{"formula": "HfZr₂Se₃Te₂S", "sg": "Cm", "xc": "r2SCAN+D3(BJ)", "cell volume per atom [Å³ per atom]": 27.5}
{"formula": "Ti4Mo", "sg": "P21/m", "case": "(010) surface, 8.7 Å film", "xc": "rev-vdW-DF2", "vacuum work function [eV]": 4.16}
{"formula": "(010) Mo₂Si₃C₅ surface", "sg": "Imm2", "case": "22.9 Å film", "xc": "HSE06", "vacuum work function [eV]": 5.17}
{"formula": "Ag₄InSnSb₂", "sg": "Pmm2", "xc": "PBEsol", "cell volume per atom [Å³ per atom]": 21.8}
{"formula": "Ba₃SrAg", "sg": "Pm3̄m", "xc": "WC", "enthalpy of formation [eV per atom]": 0.09}
{"formula": "inverse trirutile Cr₂TeO₆", "experimental value": "ordered moment 2.45 μB (powder, for Cr, 4.2 K, neutron diffraction)", "xc": "r2SCAN+rVV10", "largest atomic spin magnetic moment [μB]": 2.558}
{"formula": "(100) Ta₅Mo surface", "sg": "C2/m", "case": "19.6 Å film", "xc": "HSE06", "density of states within about 0.2 eV of the Fermi energy [states/eV per atom]": 0.721}
{"formula": "(110) Pb₃Se₂Te surface", "sg": "P2/m", "case": "7.6 Å film", "xc": "mBEEF", "remark": "doubtful: it includes the strain energy of another functional's geometry", "surface formation energy [J m-2]": 0.27}
{"formula": "Ta₆CrRu", "sg": "I4/mmm", "xc": "MACE-MPA-0 (machine-learned potential)", "incompressibility [GPa]": 268}
{"formula": "(112̄0) BaZrPd₂Sb₂ surface", "sg": "P3̄m1", "case": "9.1 Å film", "xc": "PBEsol", "surface formation energy [J m-2]": 0.98}
{"formula": "In₅AlPSb₅", "sg": "P1", "case": "neutral In vacancy defect (site 5 of 5), 36-atom cell, from the pure elements", "xc": "MS-B86bl", "remark": "doubtful: it includes the strain energy of another functional's geometry", "formation energy E_f [eV]": 1.90}
{"formula": "Nb2CSSe", "sg": "P3m1", "xc": "optB88-vdW", "density of states within about 0.4 eV of the Fermi energy [states/eV per atom]": 0.275}
{"formula": "Hf₂Zr₃CrN₆", "sg": "P3̄m1", "case": "vanadium on the Hf site, 1 in 6", "xc": "r2SCAN", "density of states within about 0.4 eV of the Fermi energy [states/eV per atom]": 0.266, "electron spin polarization in an energy window around E_F [%]": -10.70, "net spin magnetization integrated over the cell [μB]": 9.687, "largest atomic spin magnetic moment [μB]": 2.366}
{"formula": "Pt₂NiAg", "sg": "P4/mmm", "xc": "EAM (force field)", "stiffness matrix element C44 [GPa]": 58.24, "ν_H": 0.375, "v_L (polycrystal) [km/s]": 3.819, "S-wave velocity of the polycrystalline material [km/s]": 1.710, "Debye temperature from elastic constants [K]": 237.6}
{"formula": "(010) Zr₃S surface", "sg": "Cmcm", "case": "5.0 Å film", "xc": "r2SCAN", "vacuum work function [eV]": 3.89}
{"formula": "calcium titanate-type magnesium aluminum oxide", "case": "Co on the Al site, 1 in 20", "xc": "HISS", "calculated width of the largest electronic gap close to E_F [eV]": 4.213, "calculated energy gap between occupied and unoccupied states [eV]": 4.213, "net spin magnetization integrated over the cell [μB]": 4, "largest atomic spin magnetic moment [μB]": 3.171}
{"formula": "Cd₄Hg₂SeTe₅", "sg": "P3m1", "case": "P on the Te site (site 5 of 5), 1 in 15", "xc": "TM", "remark": "doubtful: it includes the strain energy of another functional's geometry", "substitution energy [eV]": 1.12}
{"formula": "Ba₂RuRhGe₂", "sg": "P4̄m2", "case": "Pt on the Rh site, 1 in 4", "xc": "LDA", "remark": "doubtful: it includes the strain energy of another functional's geometry", "substitution energy [eV]": -0.18}
{"formula": "(101̄0) La₃NiSn surface", "sg": "P6₃/mmc", "case": "12.8 Å film", "xc": "r2SCAN", "density of states within about 0.2 eV of the Fermi energy [states/eV per atom]": 1.014}
{"formula": "baddeleyite titania", "experimental value": "TiO2 (tetragonal): band gap 3.05 eV", "xc": "PBEsol", "calculated width of the largest electronic gap close to E_F [eV]": 2.242, "calculated energy gap between occupied and unoccupied states [eV]": 2.242}
{"formula": "HfZrSnS2Se4", "sg": "Cm", "xc": "N12", "remark": "doubtful: it includes the strain energy of another functional's geometry", "enthalpy of formation [eV per atom]": -0.98}
{"formula": "Ti4PtZn", "sg": "P4/mmm", "case": "(110) surface, 8.8 Å film", "xc": "r2SCAN+SOC", "vacuum work function [eV]": 4.23}
{"formula": "V", "sg": "Im-3m", "case": "Pb substituting for V, 1 in 54", "xc": "r2SCAN+rVV10", "density of states within about 0.4 eV of the Fermi energy [states/eV per atom]": 1.442}
{"formula": "Cr3Si-type Mo₃Al", "case": "Sc on the Al site, 1 in 8", "xc": "r2SCAN", "density of states within about 0.4 eV of the Fermi energy [states/eV per atom]": 0.443}
{"formula": "BiTeS", "sg": "C2/m", "case": "(001) surface, 16.9 Å film", "xc": "HSE06", "calculated E_g^dir [eV]": 0.760}
{"formula": "In2Al3P2As3", "sg": "Cm", "case": "neutral Al vacancy (next to 2 As and 2 P), 30-atom cell, from the pure elements", "xc": "mBEEF", "remark": "doubtful: it includes the strain energy of another functional's geometry", "formation energy E_f [eV]": 5.07}
{"formula": "In₃Se₂S", "sg": "P3m1", "case": "neutral Se vacancy defect (site 1 of 4), 48-atom cell", "xc": "vdW-DF3-opt2", "calculated width of the largest electronic gap close to E_F [eV]": 0.391, "calculated energy gap between occupied and unoccupied states [eV]": 0.391}
{"formula": "alpha-CuI₂O₆", "case": "F on the O site (site 3 of 6), 1 in 24", "xc": "r2SCAN+rVV10", "net spin magnetization integrated over the cell [μB]": 3, "largest atomic spin magnetic moment [μB]": 0.621}
{"formula": "(0001) Ta₃W surface", "sg": "R3̄m", "case": "5.6 Å film", "xc": "HSE06", "remark": "doubtful: it includes the strain energy of another functional's geometry", "surface formation energy [J m-2]": 3.25}
{"formula": "Ta3AlB8", "sg": "P6/mmm", "xc": "r2SCAN", "length of lattice vector a [Å]": 3.048, "c lattice constant [Å]": 13.43}
{"formula": "K2PdS2", "sg": "Pbam", "case": "(100) surface, 6.8 Å film", "xc": "HISS", "calculated energy gap [eV]": 2.70}
{"formula": "(001) Ba₂CoN₂ surface", "sg": "I4/mmm", "case": "6.3 Å film", "xc": "PBEsol+SOC", "density of states within about 0.2 eV of the Fermi energy [states/eV per atom]": 0.461, "largest atomic spin magnetic moment [μB]": 0.812, "maximum absolute m_orb over all atomic sites [μB]": 0.005}